DFT results

We ran r²SCAN+D3(BJ)-ATM on the (11-20) AgZnGa surface [P3m1, No. 156] (8.8 Å thin film) and found that its E_vac − EF is 4.35 eV. When a substitutional Si impurity at the Ge site (site 1 of 3) in Rh5Ge7 [I4mm, No. 107] (1 in every 21 substituted) is calculated with HSE06, the substitution energy E_sub is -0.20 eV. We ran r²SCAN+D4 on a neutral Al monovacancy (site 1 of 5) in ordered AlP0.8As0.2 [Cm, No. 8] (supercell size: 50 atoms, reference: pure elements) (remark: doubtful: the run may have ended in a false, metastable or unconverged electronic or spin state) and found that its ΔEf is 5.12 eV. When a neutral Ga-on-Hf antisite in MgHf2Ga9 [P4/mmm, No. 123] (24-atom supercell) is calculated with PBEsol, the average nearest-neighbor outward relaxation at the defect site is -0.012 Å and the maximum change in position of a host atom is 0.081 Å. We ran r2SCAN on a slab cut parallel to the (101) plane of Ru2PtAl3 (≈11-Å-thick layer, film plane {310} in the underlying cubic frame) and found that its calculated Eg is 0.00 eV. When a substitutional P impurity at the O site in Ca6Mg2O [Fm-3m, No. 225] (1 in every 4 substituted) is calculated with r²SCAN+rVV10, the substitution energy E_sub is 3.47 eV. We ran BEEF-vdW on the (110) Ba3Ag2Zn4 surface [C2/m, No. 12] (8.6 Å thin film) and found that its E_vac − EF is 3.00 eV. We ran r2SCAN on the (110) BaScAgS2Se surface [Cmcm, No. 63] (11.5 Å thin film) and found that its surface energy is 0.46 J/m^2. When a substitutional As impurity at the Sb site in AgSbO3 [C2/m, No. 12] (1 in every 6 substituted) is calculated with PBEsol, the substitution energy E_sub is 0.62 eV. When a substitutional Fe impurity at the Ni site in YbNi2B2C [I4/mmm, No. 139] (10% Fe doping) is calculated with r2SCAN, the ⟨d⟩ from the doped site to its 4 NNs is 2.003 Å and the relative change in volume per atom is -0.022 %. When a neutral Sb-on-Ti antisite in Zr3TiSb2As2 [P3m1] (32-atom cell, from the pure elements) is calculated with HSE06 (remark: doubtful: it includes the strain energy of another functional's geometry), the ΔEf is 3.62 eV. We ran PBEsol+DMFT on a substitutional Mo impurity at the Sc site (14-fold site) in Sc4O [C2/c, No. 15] (1 in every 24 substituted) and found that its highest long-lived on-site d-electron moment in the paramagnetic (PM) phase is 0.116 μB and its maximum equal-time d-shell moment is 1.818 μB. We ran r2SCAN on Cs2CeCl6 [P-3m1, No. 164] and found that its V/N is 33.3 Å³ per atom. When it is measured, the volume is 32.48 Å³/atom (diffraction). When the (010) double perovskite La2ZnRhO6 surface (8.5 Å thin film) is calculated with r2SCAN, the valence band maximum below the vacuum level is 5.19 eV. We ran r2SCAN on KScRu2O6 [Imm2] and found that its magnetic moment is 0.40 μ_B/atom. We ran r2SCAN on SrRuGe3 [P6_3/mmc, No. 194] and found that its V/N is 19.4 Å³ per atom. We ran PBEsol on the (11-20) BaNi2Si surface [P6_3/mmc, No. 194] (10.0 Å thin film) and found that its E_vac − EF is 2.94 eV. We ran HSE06 on the (110) ordered Zr0.8Ti0.2N surface [I4/m, No. 87] (20.1 Å thin film) and found that its calculated Eg is 0.00 eV. We ran PBEsol on Zn substituting for Al in Cu2TlAlSe4 [I-4] (1 in 4) and found that its substitution energy E_sub is 0.78 eV. When the (100) Ba2OHI surface [C2/m, No. 12] (12.2 Å thin film) is calculated with HSE06, the calculated Eg is 4.08 eV. When a neutral Cu-on-Mg antisite (site 2 of 2) in Mg2Cu [Fddd, No. 70] (36-atom supercell) is calculated with r2SCAN, the density of electronic states g(E) within roughly 0.4 eV on either side of the Fermi level is 0.301 states/eV per atom. When a neutral Ti interstitial in TiTe [P4/nmm, No. 129] (32-atom supercell) is calculated with r²SCAN+D3(BJ)-ATM, the density of electronic states g(E) within roughly 0.4 eV on either side of the Fermi level is 0.773 states/eV per atom. We ran HSE06 on a neutral Mg-on-Cu antisite (site 4 of 4) in Mg3YCu8 [Cm, No. 8] (36-atom supercell) and found that its density of electronic states g(E) within roughly 0.4 eV on either side of the Fermi level is 0.385 states/eV per atom. We ran r2SCAN on the (001) HfCoSi surface [Pnma, No. 62] (7.0 Å thin film) and found that its calculated Eg is 0.00 eV.